First-principles data

PET-OMat-S (machine-learned potential) gives Cu$_3$Pb (space group I4/mmm) (remark: without LO-TO splitting) a highest optical phonon frequency at Γ of 161 1/cm. PET-OMat-S (machine-learned potential) predicts that Mn$_5$Fe$_4$Rh (space group P4/mmm) has a B$_0$ of 206 GPa. LDA predicts that Hf$_2$PtNiGe$_2$ (space group R3m) has a harmonic average of the effective mass of holes over crystal directions of 0.569 m0. SOGGA gives Pt8Li (space group I4/mmm) a volume per atom of 14.4 Å^3/atom. MACE-MPA-0 (machine-learned potential) gives Nb2MnIn (space group P4/mmm) (-0.5% biaxial strain in the (001) plane) a volume per atom of 17.4 Å^3/atom. r²SCAN predicts that AgSnGe$_2$Te$_4$ (space group P2/m) (+1.5% strain applied along the [010] axis) has a volume per atom of 27.3 Å^3/atom. PBEsol predicts that rock-salt zirconium monosulfide (remark: doubtful) has a DOS near E$_F$ (about ±0.2 eV) of 0.678 states/eV per atom. r²SCAN predicts that Nb$_3$Mo$_2$Ru$_5$ (space group P4/mmm) has a DOS near E$_F$ (about ±0.2 eV) of 1.055 states/eV per atom. evGW0@PBEsol gives BaSrMg$_4$O$_6$ (space group C2/m) a calculated electronic band gap of 4.32 eV. TM gives Rb2CuMnCl6 (space group P-3m1) (remark: doubtful: it includes the strain energy of another functional's geometry) an E$_{form}$ of -1.43 eV per atom. LDA predicts that SnSiN2 (space group P-6m2) has an E$_{form}$ of 0.23 eV per atom. HSE06 predicts that KP$_3$O$_8$ (space group C2/m) has an onset of the high-absorption region (α ≥ 10/μm) of 8.941 eV, a R(589 nm) of 4.673 %, a RI at 589 nm of 1.552, an extinction coefficient at 589 nm of 0.000, a RI at 193 nm of 1.659 and an extinction coefficient at 193 nm of 0.000. PET-OMat-S (machine-learned potential) predicts that ZnAs$_2$ (zinc diarsenide) (space group I4$_1$22) has a volume per atom of 22.3 Å^3/atom. Experimentally, ZnAs2 (P21/c) has a volume of 23.29 Å³/atom (diffraction). LDA gives AlB2-type TaB2 (space group P6/mmm) (+3.6% uniaxial strain along [11-20], other dimensions held) a DOS near E$_F$ (about ±0.2 eV) of 0.346 states/eV per atom and an average Fermi velocity of 8.366 10⁵ m/s. PBEsol gives Au$_2$Ga$_2$S$_3$Te (space group C2) (remark: doubtful) a harmonic average of the effective mass of holes over crystal directions of 0.540 m0. PBEsol predicts that HfZrTi$_2$Fe$_2$Ru$_2$ (space group P$\bar{4}$m2) has a DOS near E$_F$ (about ±0.2 eV) of 0.307 states/eV per atom, a polycrystalline shear modulus in the Voigt-Reuss-Hill approximation of 89.28 GPa, a Young's modulus (Voigt–Reuss–Hill average) of 233.7 GPa, an elastic constant C$_{11}$ of 315.2 GPa, an elastic constant C$_{12}$ of 179.1 GPa and an elastic constant C$_{13}$ of 116.3 GPa.